| Formula | Space group | System | experimental value | Theory | Result |
|---|---|---|---|---|---|
| scheelite gadolinium niobate(001) slab | - | film 11.0 angstroms in thickness | GdNbO4 (C2/c): optical gap = 4.93 eV (from a fit that allows for excitons, at an unstated temperature, by diffuse reflectance, on a powder) | HSE06 | calculated band-gap energy 5.26 eV |
| LiSeAsS(010) slab | Cm, monoclinic | film 7.9 angstroms in thickness | - | r2SCAN | surface formation energy 0.20 J m-2 |